DFT results

According to PBEsol, Nb$_3$TaSc$_4$O$_{16}$ (space group Pmm2) has a volume per atom of 12 Å³ per atom. According to r2SCAN, Ta$_7$AlN$_8$ (space group Fm-3m) has a volume per atom of 10 Å³ per atom. According to r2SCAN, K3NaGa4O8 (space group Pca21) has a volume per atom of 14 Å³ per atom. According to r2SCAN, La2HfTiO7 (space group Ima2) has a volume per atom of 14 Å³ per atom. At the r2SCAN level, MoO$_2$F (space group Imma) shows a volume per atom of 14 Å³ per atom. According to r2SCAN+rVV10, NbO$_2$ (space group I4$_1$/amd) has a volume per atom of 12 Å³ per atom. When NbO2 (I41/a) is measured, the volume is 11.59 Å³/atom (diffraction). According to rev-vdW-DF2, Sc$_2$C (space group P-3m1) has a volume per atom of 18 Å³ per atom. At the r2SCAN+rVV10 level, spinel Al$_2$ZnS$_4$ shows a volume per atom of 18 Å³ per atom. As measured, it has a volume of 17.88 Å³/atom (diffraction). At the r2SCAN+rVV10 level, rock salt SnSe shows a volume per atom of 27 Å³ per atom. In the lab, it shows a volume of 27.27 Å³/atom (diffraction). According to r2SCAN, CrMgTe$_2$ (space group P-3m1) has a volume per atom of 25 Å³ per atom. According to r2SCAN+rVV10, GaCd$_2$AsS$_2$ (space group Cmc2$_1$) has a volume per atom of 24 Å³ per atom. At the r2SCAN level, Ruddlesden–Popper V$_2$Sr$_3$O$_7$ shows a volume per atom of 12 Å³ per atom.